When NaNbSeS [P-6m2] is calculated with LDA, the formation energy is -1.25 eV per atom.
When iron distannide [Fmmm] is calculated with PBEsol, the DOS near E_F (about ±0.4 eV) is 0.570 states/eV per atom and the highest spin moment of any atom is 1.812 Bohr magnetons. Experiment gives FeSn2 (tetragonal, I4/mcm) an ordered moment of 1.6 μB (for Fe, neutron diffraction).
When ordered AlAs₀.₅Sb₀.₅ [P3m1] is calculated with PET-MAD-S 1.6 (machine-learned potential), the lowest zone-center optical phonon frequency (negative if imaginary) is 63.49 1/cm.
We ran r2SCAN on Mo2NbN3 [P-6] (+0.75% uniaxial strain along [0001]) and found that its cell parameter a is 5.135 Å, its lattice parameter c is 2.912 Å, its D_calc is 8.162 g/cm³, its ⟨d_NN⟩ is 2.036 Å, its shortest N–X distance (X in the first shell) is 1.973 Å and its distance from N to its farthest first-shell neighbor is 2.167 Å.
When cubic perovskite O₃SrTa is calculated with WC, the DOS near E_F (about ±0.2 eV) is 0.234 states/eV per atom.
We ran PBE on GeMgPSb [R3m] and found that its cell parameter a is 4.158 Å, its lattice parameter c is 22.05 Å, its D_calc is 3.767 g/cm³ and its ⟨d_NN⟩ is 2.560 Å.
We ran MACE-MPA-0 (machine-learned potential) on Hf₂O₈SiZr [Pmm2] and found that its atomic volume is 11.0 A^3/atom.
We ran PBEsol on rocksalt titanium nitride [Fm3̄m] (+0.75% uniaxial strain along [111]) and found that its cell parameter a is 4.209 Å, its D_calc is 5.511 g/cm³, its ⟨d_NN⟩ is 2.105 Å, its shortest Ti–X distance (X in the first shell) is 2.105 Å, its distance from Ti to its farthest first-shell neighbor is 2.105 Å and its average transverse strain is -0.192 %. As measured, unstrained TiN (cubic (fcc), Fm-3m) has a density of 5.4 g/cm³. As measured, unstrained TiN (fcc, Fm-3m) has a = 4.24 Å (bulk).
We ran PBEsol on In5P4As [Cm] and found that its hole eff. mass (directional harmonic avg.) is 0.081 m0.
When AlCoRu [Cmcm] (+1% biaxial strain in the (001) plane) is calculated with PBEsol, the distance from Ru to its farthest first-shell neighbor is 2.984 Å and the out-of-plane strain ε_⊥ for the (001) orientation is -0.637 %.
When Ba2SrTi3O9 [Cmmm] (-1.2% uniaxial strain along [100]) is calculated with rigid-ion Morse (force field), the strain energy per atom is 1.396 meV atom⁻¹ and the σ_uniaxial (tensile > 0) is -2.999 GPa.
We ran GFN1-xTB (tight binding) on fluorite-type cobalt disilicide (-1.5% biaxial strain in the (001) plane) and found that its strain energy per atom is 2.663 meV atom⁻¹ and its mean in-plane normal stress in the tension-positive convention is -2.129 GPa.
When Al₃C₄Nb₃ [P3m1] is calculated with MACE-MPA-0 (machine-learned potential) (remark: without LO-TO splitting), the maximum zone-center phonon frequency (no LO-TO splitting) is 620 1/cm.
We ran revPBE on GeSi₅ [Imm2] (remark: without LO-TO splitting) and found that its maximum zone-center phonon frequency (no LO-TO splitting) is 488 1/cm.
We ran PBEsol on tetratantalum hafnium pentacarbide [C2/m] and found that its DOS near E_F (about ±0.2 eV) is 0.275 states/eV per atom.
When As₄Mg₃Pd₃ [P4̄3m] (on the lattice of Mg3Cu3As4) is calculated with AM05, the DOS near E_F (about ±0.2 eV) is 0.494 states/eV per atom.
We ran PBE0@PBE on GeSi₁₁ [Cm] and found that its calculated minimum direct band gap is 1.849 eV.
We ran PBE0@PBE on GaIn₂P₃ [Cm] (-1% biaxial strain in the (001) plane) and found that its calculated E_gap is 2.35 eV.
When Ga2AlAs2P [I-4m2] is calculated with PET-MAD-S 1.6 (machine-learned potential), the atomic volume is 22.0 A^3/atom.
We ran PBE on C₃Hf₄N [Pm3̄m] (+0.8% biaxial strain in the (001) plane) and found that its atomic volume is 12.5 A^3/atom.
When Heusler Co₂GaMn is calculated with r2SCAN, the Debye temperature (elastic) is 499.2 K. Experiment gives it a Debye temperature of 360 K (L21 full Heusler, single crystal, calorimetric, specific heat).
We ran PBEsol on Li2TaNbO6 [R-3] (remark: doubtful: it includes the strain energy of another functional's geometry) and found that its formation energy is -2.66 eV per atom.
When O₆PbSrTi₂ [I4mm] (+0.75% uniaxial strain along [100]) is calculated with PBEsol, the calculated E_gap is 2.01 eV. In experiments on Pb0.5Sr0.5TiO3 (alloy), the optical gap is 3.55 eV (film).
We ran PBEsol on ordered MgS₀.₄Se₀.₄Te₀.₂ [I4mm] and found that its conduction-band effective mass is 0.37 m0.